Computed values

CH6BF4N3 [R3m, No. 160], at 1 GPa by mTASK → calculated band-gap energy 7.82 eV [experiment: CH6BF4N3 (R3m) at ambient pressure: optical gap 6.42 eV (UV transmission cut-off edge)]
C16H6N4O4 [P21] by PBE0 → calculated band-gap energy 2.70 eV
Ti2NbSnS8 [P2/m] by HSE06+D3(BJ) → calculated band-gap energy 0.00 eV
Ca4Bi2O [I4/mmm], +0.5% uniaxial strain along [100] by DFT-HSE06 → calculated band-gap energy 1.48 eV
V [Im-3m], +2% biaxial strain in the (111) plane by DFT-HSE06 → calculated band-gap energy 0.00 eV [experiment: unstrained V (Im-3m): band gap 0 eV (a metal, no gap)]
TiNb2Ga3 [Cmmm, No. 65], constrained to the TiV2Ga3 lattice by DFT-HSE06 → calculated band-gap energy 0.00 eV
C17H22O5S [P1], at 1.5 GPa by rVV10 → calculated band-gap energy 3.03 eV
Sc2SbSe [R-3m, No. 166], constrained to the Sc2SbTe lattice by DFT-HSE06 → calculated band-gap energy 0.00 eV
In3AlP2As2 [P3m1, No. 156] by MS0 → calculated band-gap energy 0.74 eV
VSe2 [P-3m1], spins ferromagnetic by rev-vdW-DF2 → calculated band-gap energy 0.00 eV
TlFeF6 [R-3] by DFT-HSE06 → calculated band-gap energy 4.15 eV
Na2PdO3 [C2/m, No. 12] by DFT-r2SCAN → calculated band-gap energy 1.34 eV
BaSrO4 [C2/m, No. 12], at 4 GPa by GW (G₀W₀@HSE06) → calculated band-gap energy 5.25 eV
InGa3Al4N2P6 [Cm, No. 8] by WC → calculated band-gap energy 0.00 eV
C14Cl8S2 [P2_1/c, No. 14] by r2SCAN+D3(BJ) → calculated band-gap energy 2.35 eV
ZrPt2Cu [I4/mmm] by MS2 → calculated band-gap energy 0.00 eV
CaAl2As2 [R-3m, No. 166], shear strain of +1.8% between the [1-100] and [11-20] directions by DFT-PBEsol (remark: doubtful: the gap is so narrow that the bands may be crossed or inverted) → calculated band-gap energy 0.03 eV
MoRu6 [C2/m, No. 12], -2.4% (001) biaxial strain, out-of-plane dimension fixed by DFT-PBEsol → calculated band-gap energy 0.00 eV
Al4SiO8 [C2/m, No. 12] by DFT (LDA) → calculated band-gap energy 4.70 eV [experiment: Al4SiO8 (mullite, Pbam): band gap 7.7 eV (single crystal, electron energy loss)]
Gd2CuO4 [I4/mmm, No. 139], under uniaxial strain of -2.4% in the [100] direction by DFT-r2SCAN → calculated band-gap energy 0.00 eV [experiment: unstrained Gd2CuO4 (I4/mmm): band gap 1.41 eV (powder, diffuse reflectance)]
Ga5AlN3As3 [P3m1, No. 156], (0001) in-plane biaxial strain of +2.4% by DFT-HSE06 → calculated band-gap energy 0.00 eV
MgCu2In2S5 [P1], P1 order by CAM-B3LYP → calculated band-gap energy 3.91 eV
GeSi5 [P-3m1, No. 164], under uniaxial strain of +1% in the [0001] direction by DFT (LDA) → calculated band-gap energy 0.24 eV
Na2AlGaSSe3 [P1], on the lattice of Cu2AlGaSSe3 by DFT-r2SCAN → calculated band-gap energy 2.92 eV